Simulation summary

rhombohedral Al4C3 (R-3m) was studied in HSEsol, where its calculated band gap Eg equals 2.15 eV. Measurements on it find a band gap of 2.3 eV (single crystal, optical absorption).
Ga3ScO6 (Cm) was studied in PBEsol, where its ⟨dNN⟩ (Sc site, 4-fold coordination) equals 2.005 angstrom.
InScO3 (C2/m) was studied in PBE (remark: doubtful: it includes the strain energy of another functional's geometry), where its enthalpy of formation equals -2.47 eV/atom.
ordered Ba0.5Sr0.5TiO3 (R3m) ((0001) biaxial strain, ε∥ = -3%, ε⊥ = 0) was studied in PBE, where its mean distance to the closest neighbouring atom equals 2.062 angstrom, its shortest bond length from Ti to its first coordination sphere equals 1.895 angstrom and its maximum first-shell Ti–neighbour separation r_max equals 1.896 angstrom.
Within r²SCAN, Ca2In2O5 (Pmm2) is found to have an average volume per atom of 15.5 Å^3/atom.
LaYTi2O6 (P4/mmm) was studied in r²SCAN, where its average volume per atom equals 11.9 Å^3/atom.
Sr3ZrSn2O9 (Cmmm) was studied in PBEsol, where its maximum first-shell Sr–neighbour separation r_max equals 2.935 angstrom.
Within WC, SnTiN2Cl2 (Pmm2) (remark: doubtful: it includes the strain energy of another functional's geometry) is found to have an enthalpy of formation of -0.87 eV/atom.
ordered NbAs0.5P0.5 (Imm2) (+5.4% shear deformation between [100] and [010]) was studied in PBE, where its strain energy per atom equals 26.68 meV per atom and its σ_shear equals 9.354 GPa.
Within PBEsol, NaAg7O4 (R-3m) is found to have a mh* (harmonic average over directions) of 0.535 mₑ.
Within PBEsol, SiWO5 (Pm) is found to have a ρ_calc of 5.117 g cm⁻³, a mean distance to the closest neighbouring atom of 1.740 angstrom, a lattice parameter a of 5.004 angstrom, a cell length b of 3.259 angstrom, a lattice parameter c of 6.282 angstrom and a conventional-cell β of 112.4 deg.
Within LDA, BaSrIrO4 (I4mm) (+2.4% biaxial strain in the (001) plane, other dimensions held) is found to have a calculated band gap Eg of 0.00 eV.
PtSi (P213) was studied in r²SCAN, where its D(E) averaged from about 0.2 eV below to about 0.2 eV above EF equals 0.183 states/eV per atom.
Within PET-OMat-S (machine-learned potential), Co3Ag (P-6m2) is found to have a lowest zone-center optical phonon frequency (negative if imaginary) of 60.10 1/cm.
Within PBE, MnFeNi2P2 (Pmn21) is found to have a maximum first-shell Mn–neighbour separation r_max of 2.383 angstrom.
GaScBN3 (P3m1) (on the lattice of GaAlBN3) was studied in r²SCAN, where its calculated min. direct gap equals 3.237 eV.
Ge2As2Te5 (P-3m1) (+1% uniaxial strain parallel to [11-20]) was studied in rev-vdW-DF2, where its strain energy per atom equals 0.586 meV per atom and its tension-positive uniaxial stress equals 0.694 GPa.
PbCaZrRuO6 (F-43m) was studied in PBEsol, where its enthalpy of formation equals -2.18 eV/atom.
Mn6AuAlC2 (P4/mmm) was studied in r²SCAN, where its total magnetic moment per atom equals 2.00 Bohr magnetons per atom.
Sr3FeN3 (P63/m) (lattice parameters set to Ba3FeN3 values) was studied in PBE, where its total magnetic moment per atom equals 0.00 Bohr magnetons per atom.
double perovskite strontium magnesium molybdenum oxide (I4/m) (+2.4% uniaxial strain parallel to [100]) was studied in HSEsol, where its calculated band gap Eg equals 3.50 eV. When unstrained Sr2MgMoO6 (I4/m) is measured, the band gap is 2.7 eV (powder, diffuse reflectance).
Within LDA, ordered Si0.375Ge0.625 (P-43m) ((001) in-plane biaxial strain of -1%) is found to have a strain energy per atom of 2.089 meV per atom and an average in-plane normal stress (+ tensile, − compressive) of -1.633 GPa.
LiNa2CuSe2 (P-6m2) ((0001) in-plane biaxial strain of -1%) was studied in PBEsol, where its lattice parameter a equals 4.114 angstrom, its lattice parameter c equals 7.980 angstrom, its ρ_calc equals 3.897 g cm⁻³, its mean distance to the closest neighbouring atom equals 2.613 angstrom, its shortest bond length from Na to its first coordination sphere equals 3.088 angstrom and its maximum first-shell Na–neighbour separation r_max equals 3.115 angstrom.
Within HSE06, LiBiNF (P3m1) is found to have a calculated band gap Eg of 2.40 eV.